DFT results

Q: What does r²SCAN give for CsNa2TaS4 (space group I-42m)?
A: The calculated band gap is 2.94 eV.

Task: estimate the r2SCAN+U result for Cr2RbF6 (space group #22).
Answer: calculated band gap 1.45 eV

Q: What does HSE06 give for RuBiI (space group #11)?
A: The calculated band gap is 0.09 eV.

Task: estimate the HSE06 result for BaSiH2 (space group Pnma).
Answer: calculated band gap 0.05 eV

Q: What does HSE06 give for Lu3Rb2AsS4 (space group #166)?
A: The calculated band gap is 1.35 eV.

Q: What does PBE0 give for Zr6Bi6CaF44 (space group #216)?
A: The calculated band gap is 7.71 eV.

Q: What does PBE give for TlPd2O4 (space group I41/a)?
A: The calculated band gap is 0.00 eV.

Task: estimate the HSE06 result for CuTlS (space group #129).
Answer: calculated band gap 0.79 eV

Task: estimate the HSE06 result for SnThSrTe4 (space group #24).
Answer: calculated band gap 1.74 eV

Task: estimate the HSE06 result for Sn5Cs4 (space group #79).
Answer: calculated band gap 1.03 eV

Q: What does r2SCAN+U give for AgCr3O8 (space group C2/m)?
A: The calculated band gap is 1.39 eV.

Q: What does r²SCAN give for Li3Mg2ZnN3 (space group I-4m2)?
A: The calculated band gap is 2.35 eV.

Task: estimate the r2SCAN+U result for Cr4O8H3 (space group #8).
Answer: calculated band gap 0.00 eV

Q: What does HSE06 give for TlNaTe2 (space group #140)?
A: The calculated band gap is 0.12 eV.

Task: estimate the r²SCAN result for ordered NaI0.5Cl1.5 (space group #166).
Answer: calculated band gap 1.57 eV

Q: What does G0W0 with spin-orbit coupling give for SrBiO2Cl (space group P21/m)?
A: The calculated band gap is 5.17 eV.
As measured, SrBiO2Cl (Cmcm) has a band gap of 3.5 eV (powder).